formula & symmetry & system & measured & method & result \\
\hline
monoclinic Cd$_4$SeTe$_3$ & Cm & - & - & DFT-r2SCAN & formation energy per atom -0.60 eV per atom \\
monoclinic Te$_{11}$Se & C2 & - & - & PBE+D3(BJ) & formation energy per atom 0.00 eV per atom \\
monoclinic HfTiO$_4$ (hafnium titanate) & C2/m & - & HfTiO4 (orthorhombic, Pbcn): optical gap 3.42 eV (film, annealed, indirect allowed transition, XPS Hf:Ti 0.38:0.62, optical absorption) & DFT-PBE & calculated band gap 2.78 eV \\
orthorhombic Ag$_2$S (silver sulfide) & Cmcm & Cl incorporated on the S sublattice (ClS), doped at 1 in 8, biaxially strained by -2.4% in the (001) plane & undoped Ag2S (P21/c): band gap 1.0 eV (diffuse reflectance spectroscopy) & DFT-PBEsol & calculated max. energy gap near E$_F$ 0.540 eV; calculated occupied-unoccupied gap 0.000 eV \\